TeI (tellurium monoiodide), freestanding sheet
functional: r2SCAN
conduction band minimum below the vacuum level: 4.51 eV

orthorhombic NaLuTi₂O₆ (Amm2), under 5 GPa pressure
functional: WC
remark: doubtful: the k-points may have missed a band edge, or a crossing of bands
me*: 1.13 m0

tetragonal CaYAlO₄ (CALYO) (I4mm)
functional: PBEsol
remark: doubtful: it includes the strain energy of another functional's geometry
formation energy from the elements: -3.41 eV/atom

rhombohedral MgLa₂VO₆ (R3̄)
functional: PBE+U
formation energy from the elements: -3.38 eV/atom

orthorhombic TiZr₂O₆ (Immm), under 6 GPa pressure
functional: PBE
V/N: 10.3 Å^3/atom

orthorhombic Ba₂SrHfTi₂O₉ (Cmmm)
functional: PBE+rVV10L
me*: 0.69 m0

wurtzite aluminum phosphide (P6₃mc)
functional: PBEsol
V/N: 20.5 Å^3/atom

orthorhombic SrTiPt₂Ga₂ (Imm2)
functional: PET-OMAD-S (machine-learned potential)
bulk modulus B0: 95 GPa

monoclinic NbCl₂Br₂ (Cm)
functional: PBE+D3(BJ)
G_Hill: 8.98 GPa
Hill-averaged Young's modulus: 22.88 GPa

orthorhombic Hf₃Ti₅N₈ (Pmmm), uniaxial strain ε = -0.8% along [100]
functional: PBE
unit-cell edge length a: 4.344 Å
unit-cell edge length b: 4.390 Å
length of lattice vector c: 8.786 Å
mass per unit volume: 8.790 g cm⁻³
mean NN distance: 2.154 Å
minimum distance from Hf to its nearest neighbors: 2.166 Å

orthorhombic TiCr₂Ge₆ (C222)
functional: SevenNet-l3i5 (machine-learned potential)
V/N: 14.8 Å^3/atom

CoNiAl2 (P2/m)
functional: PBEsol
minimum optical phonon frequency ω_min at the Γ point (imaginary modes negative): 88.22 cm-1

MgO (magnesium oxide), freestanding sheet
functional: HSE06
valence band maximum below the vacuum level: 6.36 eV

ZrMo2S6, sheet, on the lattice of ZrSn2S6
functional: vdW-DF-cx
DOS within ~0.2 eV of EF: 0.595 states/eV per atom

Ge2Y2Te5 (P-3m1)
functional: rVV10
calculated VBM–CBM gap: 0.91 eV

monoclinic C₂SiN₄ (Pm)
functional: B3LYP
calculated Eg^dir: 4.537 eV

trigonal Ge₃Si (P3m1), uniaxial strain ε = +1.2% along [112̄0]
functional: PBEsol
unit-cell edge length a: 3.961 Å
length of lattice vector c: 19.56 Å
mass per unit volume: 4.575 g cm⁻³
mean NN distance: 2.426 Å
minimum distance from Ge to its nearest neighbors: 2.419 Å
distance from Ge to its farthest first-shell neighbor: 2.473 Å

wurtzite zinc oxide (P6₃mc)
functional: PBE
V/N: 12.4 Å^3/atom
lab value: volume 11.90 Å³/atom (293 K, diffraction)

hexagonal TaSe₂ (tantalum diselenide) (P6₃/mmc)
functional: LDA
V/N: 20.4 Å^3/atom
lab value: volume 21.58 Å³/atom (diffraction)

cubic K₃LiO₂ (Pn3̄m)
functional: r2SCAN+rVV10
calculated VBM–CBM gap: 1.96 eV

tetragonal KYSi₂O₆ (I4̄2m)
functional: PBE+U
me*: 0.48 m0

orthorhombic Fe₃Co₄Ni₅ (Pmmm)
functional: PBE
formation energy from the elements: -0.05 eV/atom

rhombohedral LiVTe₂ (R3̄m)
functional: PET-OMat-S (machine-learned potential)
bulk modulus B0: 33 GPa

FePt2Ni9 (P4/mmm)
functional: PBE
magnetic moment: 0.77 μB per atom